Calculated properties

At the r2SCAN level, VRh [Cmmm] shows a density of states within about 0.2 eV of the Fermi energy of 0.596 states/eV per atom and a mean Fermi velocity ⟨vF⟩ of 3.102 10⁵ m/s.
At the HSEsol level, La6MoO12 [R-3] (at 6 GPa) shows a calculated direct gap Eg,dir of 3.676 eV.
At the rVV10 level, Ge2Bi2STe4 [R3m] shows an effective mass of electrons of 0.22 m_0.
At the SG4 level, Al3B3As4Sb2 [P3m1] (+1.5% biaxial strain in the (0001) plane) shows a lowest zone-center optical phonon frequency (negative if imaginary) of 36.73 cm-1.
At the PBEsol level, Ga5AlP4Sb2 [Pmm2] (ε_biax = -0.75% in the (001) plane) shows a lowest zone-center optical phonon frequency (negative if imaginary) of 47.22 cm-1.
At the PET-OMAD-S (machine-learned potential) level, SiGe5 [P63mc] shows a C44 of 38.28 GPa, a Poisson's ratio (Voigt–Reuss–Hill average) of 0.242, a Vickers hardness HV from an empirical formula of 6.625 GPa, a longitudinal sound speed in the polycrystalline material of 5.144 km s⁻¹, a vt (polycrystal) of 3.001 km s⁻¹ and an elastic Debye temperature θD of 352.4 K.
Experimentally, unstrained BN (zinc blende (cubic), F-43m) has a highest zone-centre phonon of 1056 cm⁻¹ (Raman scattering). According to PET-OMAD-S (machine-learned potential), BN [F-43m] (under uniaxial strain of +3.6% in the [001] direction, other dimensions fixed) (remark: without LO-TO splitting) has a highest-frequency Γ mode without LO–TO splitting of 1008 cm-1.
At the HSE06 level, SnPS3 [R-3] (uniaxial [11-20] strain of -1%) shows a calculated VBM–CBM gap of 2.07 eV.
According to r2SCAN, FrK2F3 [P-3m1] (+2.4% uniaxial strain along [0001]) has a lowest zone-center optical phonon frequency (negative if imaginary) of 50.71 cm-1, an ε∞ (isotropic average) of 2.171, a long-wavelength index of refraction (isotropic average) of 1.473 and an optical birefringence (extraordinary minus ordinary) of -0.032.
According to HSE06, Zr3RhCu2Al3 intermetallic [P-62m] has a formation enthalpy of -0.66 eV atom⁻¹.
At the HSE06 level, La3CAs [Pm-3m] shows a density of states within about 0.2 eV of the Fermi energy of 0.580 states/eV per atom.
At the LDA level, copper zinc tin oxide (CuZnSn2O6) [R3] shows a density of states within about 0.2 eV of the Fermi energy of 0.402 states/eV per atom, a spin polarization around the Fermi energy of -99.93 % and a largest atomic spin magnetic moment of 0.617 μB.
At the PBEsol level, Hf2TiPt9 intermetallic [P-3m1] (ε_biax = -2.25% in the (0001) plane) shows a density of states within about 0.4 eV of the Fermi energy of 0.431 states/eV per atom, a ΔE vs. the undeformed cell of 27.34 meV/atom and an average in-plane stress (σxx + σyy)/2 (tensile > 0) of -13.25 GPa.
According to PBEsol, titanium niobium vanadium silicide (Ti4NbV3Si4) [I-42m] has a volume per atom of 14.6 Å3/atom.
At the DD-RSH-CAM level, ordered Sc0.5Al0.5N [R3m] (ε_biax = +2% in the (0001) plane) shows a calculated direct gap Eg,dir of 4.804 eV.
At the PBEsol level, cadmium calcium telluride (CdCaTe2) [P4/mmm] shows a density of states within about 0.2 eV of the Fermi energy of 0.304 states/eV per atom, a mean Fermi velocity ⟨vF⟩ of 3.734 10⁵ m/s, a GH of 20.69 GPa, a VRH-averaged elastic modulus E of 54.00 GPa, a C11 of 73.99 GPa and a C12 of 40.36 GPa.
According to PBEsol, barium molybdenum zinc nitride (Ba2MoZnN) [P4/mmm] has a net magnetization of 0.29 μB/atom.
According to OFR2, vanadium niobium nitride (VNb5N6) [R32] has a density of states within about 0.4 eV of the Fermi energy of 0.158 states/eV per atom.
According to PBEsol, chalcopyrite CdSnAs2 (ε_biax = -0.5% in the (100) plane) has a lowest zone-center optical phonon frequency (negative if imaginary) of 39.06 cm-1.
According to WC, SrCuSeF [P4/nmm] (+2% uniaxial strain along [110]) (remark: without LO-TO splitting) has a highest-frequency Γ mode without LO–TO splitting of 313 cm-1.
In the lab, LiCu2Si (Fm-3m) at ambient pressure shows a = 5.776 Å (diffraction). According to PBEsol, LiCu2Si [Fm-3m] (at 15 GPa) has a unit-cell edge length a of 5.499 Å, a density of 6.475 g/cm3, a ⟨dNN⟩ of 2.381 Å, a minimum first-shell distance around Li of 2.381 Å, a d_max from Li to its first coordination shell of 2.381 Å and a volumetric strain of -9.587 %.
At the PET-OMat-S (machine-learned potential) level, RuNiAg2 [Fm-3m] shows a volume per atom of 15.3 Å3/atom.
According to r2SCAN+rVV10, scandium selenide (Sc2Se3) [P-3m1] has a direction-averaged hole mass mh (harmonic mean) of 0.688 m_0.
According to HSE06, magnesium iron oxide (MgFe2O3) [C2/m] (pressurized to 3 GPa) (remark: not the ground state; doubtful) has a net magnetization of 0.00 μB/atom.